Calculated properties

α-quartz SiO2 (P3221) by BKS (force field) -> volume 12.7 Å³/atom; vs measured: volume 12.58 Å³/atom (diffraction)
body-centered tetragonal In, (101) surface, 13.8 Å thick film by DFT (PBE) -> density of states within about 0.2 eV of the Fermi level 0.531 states/eV per atom
GeSi4 (Cm), In substituting for Ge (site 2 of 2), 1 in 6 by MACE-MPA-0 (machine-learned potential) -> substitution energy 1.04 eV
Sn₄Si₃GeO₁₆ (Pmm2, no. 25) by DFT (PBE) -> density 5.815 g/cm³, mean distance to the nearest neighbour 1.850 Å, lattice constant a 6.494 Å, lattice constant b 6.514 Å, lattice constant c 5.994 Å, mean distance from Ge to its 6 nearest neighbours 1.941 Å
willemite-II Si3N4 (I-43d), Ga substituting for Si, 1 in 12 by SCAN (remark: doubtful: it includes the strain energy of another functional's geometry) -> substitution energy 3.34 eV
Zn₃CdMg₂O₆ (Cm, no. 8) by DFT (r2SCAN) -> theoretical widest gap near the Fermi level 1.619 eV, theoretical gap between filled and empty levels 1.619 eV
NbHf₃C₄ (R-3m, no. 166), P_C defect (next to 6 Hf), 1-in-16 replacement by DFT (r2SCAN) -> substitution energy 0.95 eV
zinc-blende ZnSe (F-43m), (110) surface, 12.2 Å film by LDA+U -> electron affinity 4.39 eV; vs measured: electron affinity 4.12 eV ((110) face, photoemission ionisation energy minus band gap)
GaAl4As5 (Cm) by DFT (r2SCAN) -> shortest distance between two atoms 2.456 Å
Co₂Mn (P-3m1, no. 164) by DFT (PBEsol) (remark: doubtful: it includes the strain energy of another functional's geometry) -> formation energy 0.08 eV/atom
ZrGeTe (P4/nmm), (100) surface, 3.8 Å film by HSE06+D3(BJ) -> theoretical band gap 0.00 eV; vs measured: bulk ZrGeTe (tetragonal ZrSiS-type (PbFCl-type), P4/nmm): band gap 0 eV (metallic, no gap)
HfTiGe2Si2 (C2), (100) surface, 6.5 Å film by DFT (LDA) -> density of states within about 0.2 eV of the Fermi level 0.582 states/eV per atom
huntite-type Fe₃YB₄O₁₂ (R32, no. 155), N_O defect (site 3 of 3), 8.33% N doping by DFT (r2SCAN) (remark: not the ground state) -> net spin moment of the cell 14 μB, largest spin moment on one atom 4.195 μB
GaNdO₃ (R-3c, no. 167) by DFT (PBEsol) -> formation energy -2.71 eV/atom
Al₆CuPt₂ (I4/mmm, no. 139), (100) surface, 8.3 Å thick film by DFT (PBE) -> density of states within about 0.2 eV of the Fermi level 0.453 states/eV per atom
BAs, V_B× defect in a sheet, 32 atoms per supercell by RPBE+D3 (remark: doubtful: the moment doesn't fit the electron count, so bands are partly filled on this k-mesh) -> net spin moment of the cell 1.958 μB, largest spin moment on one atom 0.386 μB
BiSbSeTe₂ (P2₁/m, no. 11), 2D sheet, 1 monolayer by r2SCAN+D3(BJ) -> ionization energy 5.30 eV
HfCe₃O₈ (Pm-3m, no. 221) by DFT (r2SCAN) (remark: doubtful: it includes the strain energy of another functional's geometry) -> formation energy -3.74 eV/atom
zinc-blende GaAs (F-43m), (110) surface, 4.0 Å film by PBE+SOC -> electron affinity 3.45 eV; vs measured: electron affinity 4.05 eV (single crystal, (110) face, cleaved surface)
SnGe2N4 (P21/m), (010) surface, 8.0 Å film by DFT (LDA) -> surface energy 2.09 J/m2
zircon-type HfSiO₄, (110) surface, 7.0 Å thick film by DFT (PBE) -> ionization energy 7.87 eV
AlGa₂N₃ (P3m1, no. 156), (11-20) surface, 6.4 Å thick film by WC (remark: doubtful: it includes the strain energy of another functional's geometry) -> surface energy 2.13 J/m2
ZnI2, Se substituting for I in a sheet, 1 in 24 by hybrid DFT (HSE06) -> electron affinity 5.09 eV
In₂HgS₄ (Fd-3m, no. 227) by DFT (PBEsol) -> lattice constant a 10.87 Å, density 5.769 g/cm³, mean distance to the nearest neighbour 2.561 Å, mean distance from Hg to its 4 nearest neighbours 2.539 Å; vs measured: a = 10.83 Å (spinel), density 5.79 g/cm³ (spinel, directly measured density)
hcp Cu by DFT (PBEsol) -> lattice constant a 2.512 Å, lattice constant c 4.156 Å
AlGa₄Sb₅ (Imm2, no. 44) by DFT (r2SCAN) -> mean electron effective mass 0.04 m_e
ZnAs (Pbca, no. 61), (001) surface, 11.5 Å thick film by HSE06@PBE -> theoretical smallest direct gap 1.382 eV
TaTi3Si4 (Pmmm), Sb substituting for Si (site 2 of 2), 1 in 16 by DFT (PBEsol) -> density of states within about 0.4 eV of the Fermi level 0.596 states/eV per atom
trigonal SbI₃, 2D sheet, 2L by hybrid DFT (HSE06) -> theoretical band gap 2.68 eV; vs measured: bulk SbI3 (R-3): band gap 2.1 eV (single crystal, 295 K, optical absorption)
w-AlN, Nᵢ× defect, 48-atom supercell, Al-rich conditions by DFT (PBEsol) -> formation energy 7.55 eV
C14 Mg₂Sr, (10-10) surface, 11.2 Å thick film by PET-MAD-S 1.6 (machine-learned potential) -> surface energy 0.58 J/m2
CuPt (P4/mmm) by DFT (PBE) -> Drude plasma energy (mean over directions) 6.539 eV, Drude plasma energy (in the basal plane) 6.797 eV, Drude plasma energy (along c) 5.989 eV, resistivity times mean free path, ρλ (mean over directions) 6.964 10⁻¹⁶ Ω m², resistivity times mean free path, ρλ (in the basal plane) 6.177 10⁻¹⁶ Ω m², resistivity times mean free path, ρλ (along c) 9.346 10⁻¹⁶ Ω m²